Simulation summary

| Formula | Symmetry | Case | Functional | Remark | Result | experimental value |
|---|---|---|---|---|---|---|
| CoCu2Al3(11-20) slab | No. 156 | 8.2 Å thick film | PET-OMat-S (machine-learned potential) | - | surface energy 1.41 J/m² | - |
| M-terbium tantalate | - | - | HSE12 | - | magnetic moment 1.00 μB per atom | - |
| YMoO3 | Pnma | (100) surface, 8.8 Å film | r2SCAN meta-GGA | not the ground state | ionization energy 3.43 eV | - |
| Co4Pt4Ni | I4/mmm | - | PET-OMat-S (machine-learned potential) | - | volume 13.2 Å³ per atom | - |
| PtSe | No. 84 | - | GW (G₀W₀@r2SCAN) | - | calculated band gap 0.66 eV | - |
| Mg3PtAl3Ge2 | P-62m | Pb substituting for Ge, 1 in 6 | MS-PBEl | doubtful: it includes the strain energy of another functional's geometry | substitution energy 0.93 eV | - |
| ordered InP0.75Sb0.25 | No. 1 | Pb at the In position (site 1 of 8), substituted fraction x = 1/16 | r2SCAN meta-GGA | - | lattice constant a 4.305 Å; lattice constant b 7.481 Å; lattice constant c 14.72 Å; mean distance from the doped site to its 4 nearest neighbours 2.743 Å; change in volume per atom 1.484 % | - |
| VCr4Al | No. 216 | W at the Cr position, substituted fraction x = 1/16 | BEEF-vdW | - | substitution energy 0.78 eV | - |
| HfTaIr6 | No. 225 | - | AM05 | doubtful: it includes the strain energy of another functional's geometry | formation energy -0.73 eV per atom | - |
| CaY2Al9 | R-3m | - | WC | - | density of states within about 0.4 eV of the Fermi level 0.462 states/eV per atom | - |
| ilmenite-type zinc metasilicate | No. 148 | Co at the Zn position, substituted fraction x = 1/8 | HSE06 hybrid DFT | - | lattice constant a 4.743 Å; lattice constant c 13.82 Å; mean distance from the doped site to its 3 nearest neighbours 2.000 Å; change in volume per atom -0.033 % | - |
| SiC2N4 | No. 224 | Ru at the Si position, substituted fraction x = 1/8 | DFT (PBEsol) | - | substitution energy 6.46 eV | - |
| NbPtS2TeSe | No. 1 | - | HSE06+D3(BJ) | doubtful: it includes the strain energy of another functional's geometry | formation energy -0.63 eV per atom | - |
| NiCuTe(001) slab | No. 129 | 5.8 Å thick film | HSE03 | - | work function 4.67 eV | - |
| beta-indium monoselenide | No. 194 | Ir at the Se position, substituted fraction x = 1/16 | MACE-MPA-0 (machine-learned potential) | doubtful: it includes the strain energy of another functional's geometry | substitution energy 3.71 eV | - |
| Sr6Sb3O2(101) slab | No. 139 | 9.7 Å thick film | r2SCAN meta-GGA | - | density of states within about 0.2 eV of the Fermi level 0.768 states/eV per atom | - |
| La2PtPd | R-3m | (11-20) surface, 6.3 Å film | HISS | - | work function 3.03 eV | - |
| Ag3AuSe2 | I4132 | - | mBEEF | - | calculated widest gap near the Fermi level 0.451 eV; calculated gap between filled and empty levels 0.451 eV | band gap = 0.9 eV (powder, diffuse reflectance) |
| SrSiV2O8(10-10) slab | No. 147 | 4.6 Å thick film | HISS | - | ionization energy 9.04 eV | - |
| HfZrN(11-20) slab | No. 156 | 14.5 Å thick film | r2SCAN+SOC | doubtful: it includes the strain energy of another functional's geometry | surface energy 2.19 J/m² | - |
| PbMn2Cl6 | No. 162 | - | PET-OMat-S (machine-learned potential) | - | elastic constant C44 15.42 GPa; Poisson's ratio (Hill average) 0.337; longitudinal speed of sound in a polycrystal 3.702 km/s; transverse speed of sound in a polycrystal 1.837 km/s; elastic Debye temperature 206.5 K | - |
| CoGaGe | No. 62 | Al at the Co position, substituted fraction x = 1/8 | r2SCAN meta-GGA | - | substitution energy 0.79 eV | - |
| SrRuRhP2(100) slab | No. 119 | 7.9 Å thick film | HSE03 | - | work function 4.21 eV | - |
| Si7C | I-42m | neutral Si vacancy (site 2 of 3), 32-atom cell | DD-RSH-CAM | - | calculated gap between filled and empty levels 0.079 eV | - |
| Ti3MoNi2 | No. 123 | - | EAM (force field) | doubtful: it relaxed to a cell whose proportions differ from the given one's by over 8% | shear modulus (Hill average) 55.74 GPa; Young's modulus (Hill average) 147.1 GPa; elastic constant C11 181.0 GPa; elastic constant C12 115.7 GPa; elastic constant C13 117.5 GPa; elastic constant C33 160.9 GPa | - |
| stannite-type copper zinc germanium selenide | - | Cr at the Cu position, substituted fraction x = 1/8 | DFT (PBEsol) | - | substitution energy 0.95 eV | - |
| Ti6SiC2 | No. 174 | - | MACE-MPA-0 (machine-learned potential) | - | shear modulus (Hill average) 52.68 GPa; Young's modulus (Hill average) 141.2 GPa; highest zone-centre vibration of the computed cell 319.9 cm⁻¹; energy of mixing from Ti2Si and Ti2C in the P-62m structure -43.32 meV/atom; Poisson's ratio (Hill average) 0.340; longitudinal speed of sound in a polycrystal 6.620 km/s | - |
| Cu8Sb(100) slab | No. 139 | 7.8 Å thick film | DFT (PBEsol) | doubtful | work function 4.40 eV | - |
| Mg3PtGa3Ge2 | No. 189 | - | r2SCAN meta-GGA | - | density of states within about 0.2 eV of the Fermi level 0.168 states/eV per atom | - |
| Te2As2Se | - | Sc at the Te position in a sheet, substituted fraction x = 1/24 | HSE06 hybrid DFT | doubtful: the cells may differ in a second way, such as a distortion that only some of them made, so their differences needn't come from the stated change | calculated widest gap near the Fermi level 0.962 eV | - |
| AuAgCuIn | No. 156 | neutral Ag vacancy, supercell of 36 atoms | BEEF-vdW | - | density of states within about 0.4 eV of the Fermi level 0.293 states/eV per atom | - |
| Ti3Ir2Pt | P4/mmm | (110) surface, 8.1 Å film | DFT (PBEsol) | - | density of states within about 0.2 eV of the Fermi level 1.087 states/eV per atom | - |